DFT results

HSEsol run on Ge3Si in P-6m2, hexagonal, uniaxial strain ε = +1.5% along [0001] finished: calculated smallest direct gap = 1.029 eV
HSE06@PBE run on In2SeS in R3m finished: calculated smallest direct gap = 1.042 eV
HSE06@PBE run on CaBa2As2 in Cmc21, orthorhombic, +3.6% isotropic strain within the (001) plane finished: calculated smallest direct gap = 1.628 eV
HSE06@PBE run on HgZn3S2Se2 in Cm, +0.75% uniaxial strain along [100] finished: calculated smallest direct gap = 1.366 eV
DFT (PBE) run on zinc-blende GaAs finished: calculated smallest direct gap = 0.485 eV; vs experimental value: band gap 1.4 eV (zincblende)
DFT (PBEsol) run on ScCsCl4 in P42/nmc, tetragonal finished: calculated smallest direct gap = 4.567 eV
vdW-DF run on Sn2SSe in Pmn21 finished: calculated smallest direct gap = 1.218 eV
PBEsol+D3(BJ) run on ZnCdSSe in Pmc21, orthorhombic finished: calculated smallest direct gap = 0.943 eV; vs experimental value: Cd0.5Zn0.5S0.5Se0.5 (wurtzite, P63mc): band gap 2.45 eV (film, 300 K, optical transmission)
hybrid DFT (HSE06) run on HfZrPb2O6 in P4/mmm, tetragonal finished: calculated smallest direct gap = 3.486 eV
GW (G0W0 from PBE) run on beta-GaS, uniaxial strain ε = +1.5% along [1-100] finished: calculated smallest direct gap = 2.622 eV; vs experimental value: unstrained GaS (P63/mmc): smallest direct gap 2.79 eV (powder, diffuse reflectance)
HSE06@PBE run on TaYO4 in P21, monoclinic, +1% isotropic strain within the (001) plane finished: calculated smallest direct gap = 5.155 eV; vs experimental value: unstrained TaYO4 (C2/c): band gap 5.0 eV (transmittance)
GW (G0W0 from PBE) run on SnGeO4 in Cmmm, orthorhombic, [001]–[010] shear strain: +5.4% finished: calculated smallest direct gap = 2.626 eV
DFT (PBE) run on GaGe2SbS5, 2D sheet, at the lattice parameters of ScGe2SbS5 finished: calculated smallest direct gap = 0.777 eV
hybrid DFT (HSE06) run on GeSc2Se2Te2 in I-4m2, +1.6% biaxial strain in the (001) plane, other dimensions held (remark: doubtful: the step to a band edge, which was taken from another method's bands, may not hold here) finished: calculated smallest direct gap = 0.996 eV
HSE03 run on Ti2PbSrO6 in P4/mmm, tetragonal, -2% isotropic strain within the (001) plane finished: calculated smallest direct gap = 2.984 eV
HSE06@PBE run on Ta2O5 in Cmmm, orthorhombic, P2/m starting geometry finished: calculated smallest direct gap = 4.594 eV; vs experimental value: Ta2O5 (Amm2): band gap 4.0 eV (powder, diffuse reflectance)
DFT (r2SCAN) run on Ga4In4SSe7 in P3m1, trigonal finished: calculated smallest direct gap = 0.888 eV
DFT (PBEsol) run on Ge2HfTiO8 in Immm, orthorhombic finished: calculated smallest direct gap = 1.460 eV
DFT (r2SCAN) run on wurtzite ZnO in P63mc, hexagonal finished: calculated smallest direct gap = 1.222 eV; vs experimental value: band gap 3.2 eV (300 K)
HSE06@PBE run on ZrPbO3 in P4mm, tetragonal, +2% isotropic strain within the (001) plane finished: calculated smallest direct gap = 3.506 eV
HSE06@PBE run on MgSnO2 in Pmm2, on the lattice of CdSnO2 finished: calculated smallest direct gap = 2.434 eV
HSE06@PBE run on tetragonal BaO2 in I4/mmm, tetragonal, -1% isotropic strain within the (110) plane finished: calculated smallest direct gap = 3.937 eV
DFT (PBEsol) run on pyrochlore Mn2Y2O7, AFM, alternating (001) planes finished: calculated smallest direct gap = 1.197 eV
HSE06@PBE run on dolomite-type CdMgC2O6, [1-100]–[0001] shear strain: +1.8% finished: calculated smallest direct gap = 6.089 eV
DFT (r2SCAN) run on GeSi5 in P3m1, trigonal finished: calculated smallest direct gap = 1.766 eV
B3LYP run on α-SnCsI3 finished: calculated smallest direct gap = 1.510 eV
HSE03 run on PtHfS2Se2 in P2/m, monoclinic finished: calculated smallest direct gap = 1.371 eV
GW (G0W0 from PBE) run on In2O3 in R3m, rhombohedral finished: calculated smallest direct gap = 1.414 eV; vs experimental value: In2O3 (cubic, Ia-3): band gap 2.8 eV
PBE0@PBE run on Bi4SeS5 in P21/m finished: calculated smallest direct gap = 2.315 eV
DFT (PBEsol) run on In2B3N5 in Imm2, orthorhombic finished: calculated smallest direct gap = 1.345 eV
DFT (PBE) run on GaSc3N4 in P4/mmm, tetragonal, at the lattice parameters of Sc3InN4 finished: calculated smallest direct gap = 0.348 eV
PBE+D3(BJ) run on Mg3CdTe4 in Cm, monoclinic finished: calculated smallest direct gap = 1.835 eV; vs experimental value: Mg3CdTe4 (alloy, F-43m): band gap 2.8 eV (film)